Simulation summary

vdW-DF2 gives hexagonal Mo3VS8 (P-6m2, #187) (under biaxial strain of -1.5% in the (0001) plane) a volume of 20 Å³/atom.

HSE06 gives Ni5AgIn9 (P31m) a volume of 18 Å³/atom.

r2SCAN gives monoclinic W2Mo2P5As3 (Cm, #8) (at p = 3 GPa) a volume of 15 Å³/atom.

Measurements on FeSe (P63/mmc) find a volume of 17.06 Å³/atom (diffraction). LDA predicts that hexagonal FeSe (P63/mmc, #194) (remark: doubtful: it relaxed to a cell whose proportions differ from the given one's by over 8%) has a volume of 13 Å³/atom.

HSE06 predicts that monoclinic Ti4Pd3Au (Pm, #6) (remark: doubtful) has a volume of 16 Å³/atom.

EAM (force field) gives triclinic Ag5PdAl (P1, #1) (at p = 16 GPa) a volume of 15 Å³/atom.

Experiment gives Pt2Si (I4/mmm) a volume of 15.49 Å³/atom (diffraction). AM05 predicts that Pt2Si (P63/mmc) has a volume of 14 Å³/atom.

MACE-MPA-0 (machine-learned potential) predicts that tetragonal CaCdZnSi2 (I-4m2, #119) has a volume of 20 Å³/atom.

HSE06 gives tetragonal TiPt2Al (P4/mmm, #123) (under biaxial strain of -3% in the (001) plane) a volume of 14 Å³/atom.

PET-OMat-S+D3(BJ) (machine-learned potential) predicts that trigonal Sn4TiS4Se6 (P3m1, #156) has a volume of 24 Å³/atom.

SevenNet-0 (machine-learned potential) gives Nb12WO33 (C2) (+1% biaxial strain in the (100) plane) a volume of 15 Å³/atom.

PBEsol gives rhombohedral Y4Zn3In (R-3m, #166) (under biaxial strain of +1% in the (11-20) plane) a volume of 23 Å³/atom.

r2SCAN gives rhombohedral Ba2BiTaO6 (R-3, #148) (at p = 6 GPa) a volume of 15 Å³/atom.

r2SCAN+SOC gives rhombohedral InGa2BSb4 (R3m, #160) (at p = 4 GPa) a volume of 26 Å³/atom.

PBEsol predicts that tetragonal Sr2ScNbO6 (I4/m, #87) has a volume of 13 Å³/atom.

PBEsol predicts that triclinic Ag4CdHgSn2S4Se4 (P1, #1) (at p = 2 GPa) has a volume of 25 Å³/atom.

HSE06 predicts that orthorhombic LuPdAl (Pnma, #62) has a volume of 19 Å³/atom.

MACE-MPA-0 (machine-learned potential) predicts that cubic SrNbSe3 (Pm-3m, #221) has a volume of 26 Å³/atom.

HSE06 predicts that tetragonal Nb3W2 (I4/mmm, #139) has a volume of 17 Å³/atom.

SevenNet-l3i5 (machine-learned potential) gives tetragonal Ru2Al3 (I4/mmm, #139) (+1.5% strain applied along the [100] axis) a volume of 14 Å³/atom.

r2SCAN predicts that tetragonal MnFe9CoPt (I4/mmm, #139) (I4/mmm configuration, 0% heteroatomic pairs) has a volume of 12 Å³/atom.

Measurements on C14H4S12 (P-1) at ambient pressure find a volume of 15.67 Å³/atom (292 K, diffraction). r2SCAN+D3(BJ) gives triclinic C14H4S12 (P-1, #2) (at p = 6 GPa) a volume of 12 Å³/atom.

PET-OMat-S (machine-learned potential) gives cubic TiMo3 (Fm-3m, #225) a volume of 16 Å³/atom.

PBEsol gives monoclinic NbW2Mo8 (C2/m, #12) (under biaxial strain of -1.6% in the (010) plane) a volume of 15 Å³/atom.

r2SCAN+rVV10 gives HfZrTiVS8 (P2/m) a volume of 20 Å³/atom.

r2SCAN gives rhombohedral CsAlCl2Br2 (R3m, #160) a volume of 31 Å³/atom.

PBEsol predicts that In2SbAsS6Se2 (P1) has a volume of 27 Å³/atom.

PBEsol+D3(BJ) gives rhombohedral Ba2LuBiO6 (R-3, #148) a volume of 15 Å³/atom.

HSEsol gives cubic Ru2CoSi (F-43m, #216) a volume of 13 Å³/atom.

PET-OMat-S (machine-learned potential) gives Hf8Co3Cu (C222) a volume of 18 Å³/atom.

r2SCAN+rVV10 gives tetragonal Ta4Pt5Pd (P4/mmm, #123) (+1.5% strain applied along the [100] axis) a volume of 16 Å³/atom.

PET-OMat-S (machine-learned potential) gives tetragonal Ca3W2N6 (I4/mmm, #139) (under biaxial strain of +2% in the (001) plane) a volume of 14 Å³/atom.